AgZnPO<sub>4</sub> (silver zinc phosphate) (I-4, no. 82), (100) surface, film thickness 12.8 Å by HSEsol => ionisation energy 8.07 eV
LaRu<sub>2</sub>AlO<sub>6</sub> (110) (Pmn2<sub>1</sub>, no. 31), film thickness 8.9 Å by SG4 (remark: doubtful: the gap is so narrow that the bands may be crossed or inverted) => calculated direct band gap 0.091 eV
Ni2B (I4/mcm), Na substituting for Ni, 1 in 16 by r2SCAN meta-GGA => DOS within ~0.4 eV of E<sub>F</sub> 0.576 states/eV per atom
ordered InTe<sub>0.5</sub>Se<sub>0.5</sub> (P6<sub>3</sub>mc, no. 186) by r²SCAN+D3(BJ) => volume per atom 32.8 A^3/atom
ZnCd5O6 (P31m) by r²SCAN+SOC => mixing enthalpy with respect to P63mc ZnO and P63mc CdO 5.965 meV/atom
NiSi (nickel monosilicide) (Pmmn, no. 59) by PBEsol+DMFT => calculated energy gap 0.00 eV [expt.: NiSi (Pnma): band gap 0 eV (a metal, no gap)]
SrBi<sub>2</sub>Al<sub>2</sub>O<sub>7</sub> (R32, no. 155), Pb<sub>Bi</sub>, 1 out of 8 by r2SCAN meta-GGA => net spin magnetisation per cell 1 Bohr magnetons, largest atomic spin magnetic moment 0.177 Bohr magnetons
FePt<sub>2</sub>Ni<sub>8</sub>, film, in (100) orientation,, thickness ≈ 12 Å, indices referred to the ordered cell by DFT (PBEsol) => magnetization M 0.81 μB/atom